Simulation summary

K2Na2TeO5 (C2) by r²SCAN+rVV10 => mass per unit volume 3.51 g/cm^3, energy relative to competing phases 39 meV/atom, E_coh 3.75 eV per atom
Cs₃Ac₂Br₉ (P321) by PBE => heat of formation -1.95 eV per atom
AlF3 (R32) by HSE06 => computed VBM–CBM gap 10.58 eV [observed: AlF3 (R-3c): band gap = 11.0 eV (approximate value)]
Sr3Mn3W2O12 (P1) by r²SCAN+U => magnetization M 0.00 μB per atom
YNi4PdP3 (Cmcm) by r2SCAN => magnetization M 0.00 μB per atom
Li₄MnH₆ (Im3̄m) by r2SCAN => Bader charge on H -0.66 e
Ta2CN (R3m) by r2SCAN => computed VBM–CBM gap 0.00 eV
CeNb₂O₆ (Cmmm) by r²SCAN+U => heat of formation -3.27 eV per atom
Li3Mn2In3O8 (P3m1) by r²SCAN+U => computed Eg (direct) 1.00 eV
rock-salt NpTe by r²SCAN+rVV10 => mass per unit volume 9.82 g/cm^3, energy relative to competing phases -65 meV/atom, E_coh 4.96 eV per atom, Fermi-level density of states 0.80 per eV per atom
AgCuS (Pnma) by PBE => magnetization M 0.00 μB per atom
GeAs₂Te₄ (R3̄m) by r²SCAN with spin-orbit coupling => signed inversion gap at the r2SCAN level (positive if normal, negative if inverted) 0.47 eV
LiCa2Ga (Amm2) by r2SCAN => cell volume per atom 27.9 A^3/atom
CdCN₂ (R3) by r²SCAN+rVV10 => mass per unit volume 4.70 g/cm^3, energy relative to competing phases 168 meV/atom, E_coh 4.54 eV per atom
BPH₃F₅ (Cm) by r²SCAN+D4 => computed Eg (direct) 7.52 eV
CaAs (P6̄2m) by HSEsol => computed Eg (direct) 1.51 eV, mass per unit volume 3.70 g/cm^3, energy relative to competing phases -40 meV/atom
Li₃Ni₂CuSi₂ (P4̄m2) by r2SCAN => mass per unit volume 4.81 g/cm^3, energy relative to competing phases 50 meV/atom, E_coh 3.74 eV per atom, Fermi-level density of states 0.36 per eV per atom
LiFeF₄ (P2₁2₁2) by r²SCAN+U => mass per unit volume 3.54 g/cm^3, energy relative to competing phases 3 meV/atom
Li₄SbO₅ (P1̄) by a learned potential, on a structure that the potential relaxed and DFT didn't => MLIP-relaxed volume (no DFT relaxation) 9.90 A^3/atom, ΔEf with both energy and relaxation from an ML potential instead of DFT -1.955 eV per atom, machine-learned force field energy above the hull of competing phases (MLFF-optimised geometry, not optimised by DFT) 75 meV/atom
CsSrF3 (Pm-3m) by r2SCAN => magnetization M 0.00 μB per atom
BaCo₂OS₂ (Pmmn) by r2SCAN => mass per unit volume 4.57 g/cm^3, E_coh 4.76 eV per atom
WSi₄ON₆ (P6̄m2) by HSE06 => computed Eg (direct) 3.01 eV
CaCN₂ (P3₁21) by r2SCAN => mass per unit volume 2.35 g/cm^3, energy relative to competing phases 136 meV/atom, E_coh 5.71 eV per atom [observed: CaCN2 (R-3m): density = 2.29 g/cm³ (given as specific gravity)]
Sr₅PtCdTl (Fmmm) by r2SCAN => cell volume per atom 35.8 A^3/atom
BaCa(SO4)2 (P321) by r2SCAN => magnetization M 0.00 μB per atom
IrO2 (P42/mnm) by r²SCAN+rVV10 => current spin polarization along the optimal direction 0.0 %, largest altermagnetic splitting between spin-up and spin-down bands 0.00 eV, mean altermagnetic band splitting 0.000 eV
UWO₆ (C2/c) by r2SCAN => cell volume per atom 15.6 A^3/atom
Ca2CuZn2P3 (P3m1) by r²SCAN+rVV10 => computed VBM–CBM gap 0.15 eV
CoNi5 (C2/m) by r2SCAN => computed VBM–CBM gap 0.00 eV
KAsF6 (Fm-3m) by r2SCAN => cell volume per atom 20.9 A^3/atom [observed: KAsF6 (R-3): volume = 14.17 Å³/atom (291 K, diffraction)]
Ba₄NBr₄F (I222) by r²SCAN+rVV10 => mass per unit volume 4.73 g/cm^3, energy relative to competing phases 6 meV/atom, E_coh 4.45 eV per atom
KCoI₄ (P4/nbm) by r²SCAN+rVV10 => heat of formation -0.63 eV per atom